{"formula": "Sc2InN3", "sg": "Cmcm", "case": "(001) surface, 9.1 Å film", "xc": "HSE06", "computed minimum direct band gap [eV]": 2.643}
{"formula": "Cd2HgSe2Te(0 1 0)", "sg": "Cm", "case": "11.0 Å film", "xc": "HISS", "computed minimum direct band gap [eV]": 1.978}
{"formula": "Ba2InO3Br(1 0 0)", "sg": "P4/nmm", "case": "4.2 Å film", "xc": "N12-SX", "computed minimum direct band gap [eV]": 2.822}
{"formula": "half-Heusler TaCoSn", "xc": "HSE06", "computed minimum direct band gap [eV]": 1.942}
{"formula": "CaTiN2", "sg": "Pmmn", "case": "(100) surface, 9.0 Å film", "xc": "HSE06", "computed minimum direct band gap [eV]": 2.668}
{"formula": "AgInSe2(11-20)", "sg": "R3m", "case": "6.5 Å film", "lab value": "bulk AgInSe2 (chalcopyrite, I-42d): band gap 1.24 eV (direct)", "xc": "HSE06", "computed minimum direct band gap [eV]": 1.556}
{"formula": "K6O2Se", "sg": "P-31m", "xc": "PBEsol", "computed minimum direct band gap [eV]": 0.902}
{"formula": "CsRbAuCl", "sg": "R3m", "xc": "sX-LDA", "computed minimum direct band gap [eV]": 3.017}
{"formula": "ZrO2(0 1 0)", "sg": "C2/m", "case": "10.4 Å film", "lab value": "bulk ZrO2 (monoclinic, P21/c): smallest direct gap 5.3 eV (electron energy loss spectroscopy)", "xc": "HSE06", "computed minimum direct band gap [eV]": 4.881}
{"formula": "In2AlAs2Sb(0 1 0)", "sg": "Cm", "case": "8.6 Å film", "xc": "HSE06", "computed minimum direct band gap [eV]": 1.727}
{"formula": "Bi2S2Te", "sg": "R3m", "xc": "HSE06+D3", "computed minimum direct band gap [eV]": 1.246}
{"formula": "ordered In0.2Ga0.4Al0.4Sb", "sg": "Cm", "xc": "HSE06", "computed minimum direct band gap [eV]": 1.143}